DFT results

Q: What does PBE give for the Nb₂W₅(001) surface (C2/m, #12) (d_slab = 15.7 Å)?
A: The workfunction is 3.29 eV.

Task: estimate the vdW-DF2 result for the TiFeS₂(101̄0) surface (P3̄m1, #164) (d_slab = 5.8 Å) (remark: doubtful).
Answer: workfunction 4.69 eV

Task: estimate the PBEsol result for the ZrCd₂(110) surface (I4/mmm, #139) (d_slab = 6.6 Å).
Answer: workfunction 3.98 eV

Task: estimate the r²SCAN result for Ta substituting for Mo in a sheet of WMoTe4 (1 in 6).
Answer: workfunction 4.70 eV

Q: What does revPBE give for the CdIn(010) surface (Cmmm, #65) (d_slab = 4.7 Å)?
A: The workfunction is 3.79 eV.

Experimentally, the (110) surface of Fe (Im-3m) has a work function of 5.05 eV (bcc, single crystal, (110) face).
Task: estimate the PBEsol result for the bcc iron(110) surface (d_slab = 9.9 Å).
Answer: workfunction 4.96 eV

Task: estimate the rev-vdW-DF2 result for the AlCu(101̄1) surface (R3̄m, #166) (d_slab = 7.2 Å).
Answer: workfunction 4.54 eV

Q: What does PBE give for the AlPb(100) surface (C2/m, #12) (d_slab = 5.3 Å)?
A: The workfunction is 3.75 eV.

Experimentally, WTe2 (Pmn21) has a work function of 4.9 eV ((001) face, laser ARPES).
Task: estimate the LDA result for a sheet of WTe2 (Pmn21) (1 layer).
Answer: workfunction 4.57 eV

Task: estimate the PBEsol result for the ordered Zr₀.₅Ti₀.₅Si(010) surface (P2₁/m, #11) (d_slab = 5.5 Å).
Answer: workfunction 3.94 eV

Q: What does rev-vdW-DF2 give for the (110) surface of Sn3Si (I-42d) (8.4 Å film)?
A: The workfunction is 4.39 eV.

Task: estimate the LDA+U result for a 2D form of brucite-type H₂FeO₂ (1L nanosheet) (remark: doubtful: the run may have ended in a false, metastable or unconverged electronic or spin state).
Answer: workfunction 1.75 eV

Q: What does PBE give for the ordered Ga₀.₅Al₀.₅Sb(010) surface (Cm, #8) (d_slab = 5.5 Å)?
A: The workfunction is 4.43 eV.

Q: What does LDA give for a (112̄0)-oriented surface of CdGeP₂ (cadmium germanium phosphide) (R3m, #160) (d_slab = 6.0 Å)?
A: The workfunction is 5.32 eV.

Task: estimate the rSCAN result for the AuAg(010) surface (Pmmn, #59) (d_slab = 12.1 Å).
Answer: workfunction 4.67 eV

Task: estimate the LDA result for the (0001) surface of Li5Sn2 (R-3m) (13.2 Å film).
Answer: workfunction 3.42 eV

Q: What does PBEsol give for the L12 Ni₃Fe(111) surface (d_slab = 6.0 Å)?
A: The workfunction is 5.18 eV.

Q: What does vdW-DF-cx give for the Zr₂N(001) surface (P4₂/mnm, #136) (d_slab = 8.2 Å)?
A: The workfunction is 3.21 eV.

Task: estimate the LDA result for a (100) film of IrPtSi2 (about 7 Å thick (on the ordered crystal's own axes), with Ni for the outermost Ir).
Answer: workfunction 4.96 eV

Q: What does PBEsol give for a 2D form of ordered Hf₀.₅Zr₀.₅SeTe (Pm, #6) (2 ML) (remark: doubtful)?
A: The workfunction is 5.05 eV.

Q: What does PBE+D3(BJ) give for a sheet of TiSnS2Se2 (P2/m) (2 layers)?
A: The workfunction is 5.89 eV.

Task: estimate the PBEsol result for a 2D form of ordered B₂CTe₀.₇₅Se₀.₂₅ (remark: doubtful).
Answer: workfunction 2.99 eV

Task: estimate the r²SCAN result for the ordered Zr₀.₅Ti₀.₅C(110) surface (P4/mmm, #123) (d_slab = 9.1 Å).
Answer: workfunction 4.05 eV

Q: What does PBEsol give for the SrLa(112̄0) surface (P6̄m2, #187) (d_slab = 7.7 Å)?
A: The workfunction is 2.65 eV.